Within GGA-PBE, Zr4Nb2C3N3 (space group Pm) is found to have a near-Fermi-level density of states (DOS, window half-width ≈ 0.4 eV) of 0.287 states/eV per atom.

Within GGA-PBEsol, trigonal Al4GaB7N12 (space group #156) is found to have a mh* (harmonic average over directions) of 0.692 m_e, a Hill-averaged shear modulus GH of 168.2 GPa, a Young's modulus (Voigt–Reuss–Hill average) of 417.4 GPa, an elastic tensor component C11 of 496.5 GPa, an elastic tensor component C12 of 169.1 GPa and an elastic tensor component C13 of 99.62 GPa.

Experiment gives Zn2SiO4 (R-3) a volume of 12.42 Å³/atom (diffraction). Zn2SiO4 (space group Pbam) was studied in GGA-PBEsol, where its volume equals 9 Å^3/atom.

tetragonal CdMgZn2Se4 (space group #111) was studied in GGA-PBE, where its volumetric mass density equals 4.678 g/cc, its mean nearest-neighbour distance equals 2.533 Å, its lattice parameter along the a axis equals 5.891 Å, its unit-cell edge length c equals 5.968 Å, its mean nearest-neighbour (NN) distance of zinc for a coordination number of 4 equals 2.503 Å and its mean nearest-neighbour (NN) distance of magnesium for a coordination number of 4 equals 2.587 Å.